Calculated properties

DFT-HSE06 predicts that MgCuGaTe3 [Cm] has a volume per atom of 30 Å^3/atom.
DFT (LDA) gives Al$_{3}$Np [#221] (+4.5% strain applied along the [110] axis) (remark: not the ground state) a volume per atom of 19 Å^3/atom.
SG4 gives AuOs$_{2}$Y$_{3}$ [#123] a volume per atom of 20 Å^3/atom.
vdW-DF2 gives Cl$_{3}$CrFTl$_{2}$ [#71] a volume per atom of 26 Å^3/atom.
PET-OMat-S (machine-learned potential) predicts that Ni3PdRu4Bi8 [P-3m1] has a volume per atom of 21 Å^3/atom.
DFT (LDA) predicts that Sc$_{3}$Te$_{4}$ [#12] has a volume per atom of 27 Å^3/atom.
TPSS predicts that In$_{2}$Ni$_{3}$Se$_{2}$ [#166] (+1% strain applied along the [1$\bar{1}$00] axis) has a volume per atom of 17 Å^3/atom.
DFT-r2SCAN gives Y3As2Bi [P-3m1] a volume per atom of 27 Å^3/atom.
DFT-HSE06 gives CoGa$_{8}$Ni$_{3}$Sc$_{4}$ [#8] a volume per atom of 15 Å^3/atom.
DFT-r2SCAN predicts that Si$_{3}$Sr$_{2}$ [#63] (biaxial ε$_{∥}$ = -2.4%, (001) plane) has a volume per atom of 24 Å^3/atom.
DFT-PBEsol predicts that Ga4PAs3 [Amm2] has a volume per atom of 22 Å^3/atom.
PET-OMAD-S (machine-learned potential) gives Be$_{4}$MgSSe$_{4}$ [#160] a volume per atom of 18 Å^3/atom.
r²SCAN+D3(BJ) predicts that GaIn$_{7}$S$_{4}$Se$_{4}$ [#156] (under an applied pressure of 1 GPa) has a volume per atom of 26 Å^3/atom.
DFT-PBEsol gives Ba3GaAlSn2 [Imm2] a volume per atom of 34 Å^3/atom.
PBEsol+D3 gives Ag$_{3}$PS$_{4}$ [#121] a volume per atom of 21 Å^3/atom. Measurements on Ag3PS4 (Pmn21) find a volume of 21.32 Å³/atom (diffraction).
DFT-HSE06 gives S$_{3}$Sc$_{2}$ [#70] (under an applied pressure of 1.5 GPa) a volume per atom of 21 Å^3/atom.
rigid-ion Morse (force field) gives orthorhombic CaO$_{3}$Zr [#62] (under an applied pressure of 8 GPa) a volume per atom of 12 Å^3/atom. In experiments on CaO3Zr (Pnma) at ambient pressure, the volume is 12.87 Å³/atom (diffraction).
DFT-HSE06 predicts that Hg$_{2}$Mg$_{2}$SSe$_{3}$ [#160] (+0.75% strain applied along the [1$\bar{1}$00] axis) has a volume per atom of 27 Å^3/atom.
DFT-PBEsol gives Co$_{3}$NiZr$_{2}$ [#166] a volume per atom of 13 Å^3/atom.
DFT-PBEsol gives KPrS$_{2}$ [#166] a volume per atom of 27 Å^3/atom. As measured, it has a volume of 27.77 Å³/atom (302 K, diffraction).
DFT-r2SCAN gives Na2NiCrF7 [Imma] (-1% biaxial strain in the (001) plane) a volume per atom of 12 Å^3/atom. Experiment gives unstrained Na2NiCrF7 (Imma) a volume of 12.37 Å³/atom (diffraction).
DFT-r2SCAN predicts that AsBaCdF [#129] has a volume per atom of 23 Å^3/atom.
DFT-r2SCAN gives Ag$_{2}$AlLaPb [#107] (I4mm chemical order, 50% hetero-pairs) a volume per atom of 24 Å^3/atom.
DFT-PBEsol gives CoMn$_{2}$Si$_{3}$ [#65] (remark: not the ground state) a volume per atom of 13 Å^3/atom.
DFT-PBEsol predicts that KCaPO4 [P21/c] has a volume per atom of 17 Å^3/atom.
DFT-r2SCAN gives Ag$_{2}$S$_{3}$Si [#9] a volume per atom of 21 Å^3/atom.
HSE06+D3(BJ) gives TiSn2NbSe8 [P3m1] a volume per atom of 22 Å^3/atom.
r²SCAN+D3(BJ) gives MoSe$_{8}$Ta$_{3}$ [#44] a volume per atom of 22 Å^3/atom.
DFT-PBEsol gives In$_{2}$O$_{4}$Zn [#63] a volume per atom of 12 Å^3/atom.
MACE-MPA-0 (machine-learned potential) predicts that Cd$_{3}$MgS$_{2}$Se$_{2}$ [#65] (-0.5% strain applied along the [010] axis) has a volume per atom of 22 Å^3/atom.
DFT-PBEsol gives AuSbSe [C2/m] (at 2 GPa) a volume per atom of 24 Å^3/atom.
DFT-r2SCAN gives Mo$_{4}$NiPt$_{2}$Rh [#38] a volume per atom of 15 Å^3/atom.